DFT results

Calculations on orthorhombic WHfV2S8 [Pmm2, No. 25] with r2SCAN+D3(BJ) yield a formation energy per atom of -1.14 eV/atom.
With GGA-PBEsol, we obtain for orthorhombic NbMo2HfN4 [Pmm2, No. 25] a volume of 10.3 Å3/atom.
With r²SCAN, we obtain for orthorhombic ordered Ta1.5Nb0.5W3Co [Immm, No. 71] a density of 16.22 g/cm3, a mean nearest-neighbour distance of 2.702 Å, a lattice parameter a of 4.464 Å, a lattice parameter b of 8.964 Å, a unit cell dimension c of 9.500 Å and a ⟨d⟩ from the Co site to its 8 NNs of 2.714 Å.
Calculations on β-cristobalite SiO2 [I-42d, No. 122] (+1% uniaxial strain along [100]) with GLLB-SC yield a computed E_g^dir of 10.27 eV. When unstrained SiO2 (P42/mnm) is measured, the optical gap is 8.75 eV (single crystal, 290 K, optical absorption threshold).